crystal & symmetry & system & method & remark & result & experimental value \\
\hline
monoclinic MgHgZn3S5 & Cm, no. 8 & neutral Mg on the Zn site (Mg_Zn) (site 2 of 3), vs. pure elements, 30 atoms/cell & PET-OMat-S (machine-learned potential) & - & formation energy -1.25 eV & - \\
rhombohedral NaLaTe2(10-10) slab & R-3m, no. 166 & slab thickness = 5.3 Å & HSE06@PBE & - & ionization potential 4.92 eV & - \\
copper & - & - & LDA & - & density of states within about 0.4 eV of the Fermi level 0.323 states/eV per atom & - \\
monoclinic InAlGaSbAs2 & C2, no. 5 & - & r2SCAN+D3(BJ) & - & electron effective mass 0.05 m_e & - \\
Be5O4S & R3m & Se substituting for S, 1 in 4 & PBE0@PBE & - & calculated widest gap near the Fermi level 1.956 eV; calculated gap between filled and empty levels 1.956 eV & - \\
tetragonal CePd2Si2 & I4/mmm, no. 139 & biaxially strained by -1.6% in the (001) plane & RPBE & - & density of states within about 0.4 eV of the Fermi level 1.571 states/eV per atom & - \\
tetragonal CoPtPdNi & P4mm, no. 99 & - & EAM (force field) & - & elastic constant C44 90.31 GPa; Poisson's ratio (Hill average) 0.360; longitudinal speed of sound in a polycrystal 4.524 km/s; transverse speed of sound in a polycrystal 2.114 km/s; elastic Debye temperature 302.2 K & - \\
monoclinic LiGeTaO5 & C2/c, no. 15 & Ga replacing Ge (Ga_Ge), 1 out of 4 & SevenNet-0 (machine-learned potential) & - & substitution energy 0.88 eV & - \\
zinc-blende CdTe & F-43m & (110) surface, 18.4 Å film & HSE06@PBE & - & electron affinity 3.78 eV & CdTe (zinc blende, F-43m): electron affinity 4.28 eV (300 K) \\
monoclinic Hg2TeO4 & P2/c, no. 13 & - & r2SCAN+D3(BJ) & - & hole mass (harmonic mean over directions) 0.743 m_e & - \\
orthorhombic ordered Ga0.2Al0.8As(100) slab & Imm2, no. 44 & slab thickness = 8.0 Å & HSE06@PBE & - & calculated smallest direct gap 1.779 eV & - \\
TiVGeSi3 & C2 & - & PBE & - & density of states within about 0.2 eV of the Fermi level 0.348 states/eV per atom & - \\
α-cristobalite-like carbon dioxide(001) slab & P4_12_12, no. 92 & slab thickness = 12.7 Å & PBE & - & ionization potential 9.15 eV & - \\
β-indium monoselenide & - & sheet, 2L & HSE06@PBE & - & calculated smallest direct gap 1.723 eV & bulk InSe (P63/mmc): band gap 1.27 eV (300 K, optical absorption) \\
Rh2Cu3Al5 & Cm & - & PBE & - & formation energy -0.50 eV/atom & - \\
indium phosphide(110) slab & - & slab thickness = 10.5 Å & revTPSS & doubtful: it includes the strain energy of another functional's geometry & surface energy 0.59 J/m2 & surface energy 0.86 J/m² ((110) face, fracture surface energy) \\